Simulation summary

According to OFR2, AlInPSb (P21/m) has a volume of 22.6 Å³/atom. According to HSE06+D3(BJ), Br4ORbTa (C2) has a volume of 27.0 Å³/atom. At the PET-OMAD-S (machine-learned potential) level, ScInGa2N4 (R-3m) (-1.2% biaxial strain in the (0001) plane) shows a volume of 10.4 Å³/atom. At the GGA-PBEsol level, CHfN3V3 (Amm2) shows a volume of 9.4 Å³/atom. According to PET-OMAD-S (machine-learned potential), NiRhSi4 (R-3m) has a volume of 14.0 Å³/atom. According to GFN1-xTB (tight binding), Pb3CdSe4 (R-3m) has a volume of 25.7 Å³/atom. At the HSE level, BaHfP2 (R-3m) shows a volume of 24.5 Å³/atom. At the PET-MAD-S 1.6 (machine-learned potential) level, F6GaSnTl (P3) shows a volume of 16.6 Å³/atom. According to r²SCAN, Al4CoPt2 (R-3m) (+2.4% biaxial strain in the (0001) plane) has a volume of 15.0 Å³/atom. According to GGA-PBEsol, InAl2NP2 (Imm2) (+3% biaxial strain in the (001) plane) has a volume of 18.5 Å³/atom. At the r²SCAN level, AlAsB3Sb3 (R3m) shows a volume of 19.4 Å³/atom. According to PET-OMAD-S (machine-learned potential), ikunolite (Bi4S3) has a volume of 27.3 Å³/atom. Experiment gives Bi4S3 (R-3m) a volume of 27.83 Å³/atom (diffraction). At the PET-OMat-S (machine-learned potential) level, AgAl3CuNiZr3 (P-6) shows a volume of 17.2 Å³/atom. According to GFN1-xTB (tight binding), Ga4NP3 (P3m1) has a volume of 20.3 Å³/atom. According to PET-OMat-S+D3(BJ) (machine-learned potential), BaMg2S2Se (Immm) has a volume of 23.7 Å³/atom. According to LDA, CuN2P (I-42d) (-0.8% biaxial strain in the (110) plane) has a volume of 9.2 Å³/atom. At the GGA-PBEsol level, Ni3In2Bi (P-6m2) shows a volume of 17.5 Å³/atom. At the r2SCANh+SOC level, CdGaNaO4Zn (I-4) shows a volume of 13.2 Å³/atom. According to PBEsol+D3(BJ), CsKTe (P42/mmc) has a volume of 48.3 Å³/atom. According to r²SCAN, B3GaN4 (Cm) has a volume of 7.2 Å³/atom. According to r2SCAN+D3(BJ), InNbO4 (Pnc2) has a volume of 12.1 Å³/atom. Experiment gives InNbO4 (P2/c) a volume of 11.96 Å³/atom (diffraction). At the MACE-MPA-0 (machine-learned potential) level, CuLa2Pd (P4/mmm) shows a volume of 24.8 Å³/atom. According to GGA-PBEsol, In (I4/mmm) has a volume of 25.5 Å³/atom. Experiment gives it a volume of 25.49 Å³/atom (diffraction). According to r²SCAN, Pd4S (P-421c) (+2.4% uniaxial strain along [100]) has a volume of 15.0 Å³/atom.